Computed values

MgCdGe₂P₄ (I-4)
functional: HSE06
calculated smallest valence-to-conduction band separation at the same k-point: 2.18 eV
calculated band gap including spin-orbit coupling: 2.17 eV

Gd2Ni(SO4)2(TeO3)2 (P-1)
functional: r2SCAN+U
calculated smallest valence-to-conduction band separation at the same k-point: 4.46 eV

TlBiP2S6 (P21)
functional: HSE06
calculated smallest valence-to-conduction band separation at the same k-point: 2.50 eV
calculated band gap including spin-orbit coupling: 1.70 eV
measured: band gap 1.81 eV (optical)

LiGe₃SbTe₅ (R3m)
functional: HSE06
calculated smallest valence-to-conduction band separation at the same k-point: 1.17 eV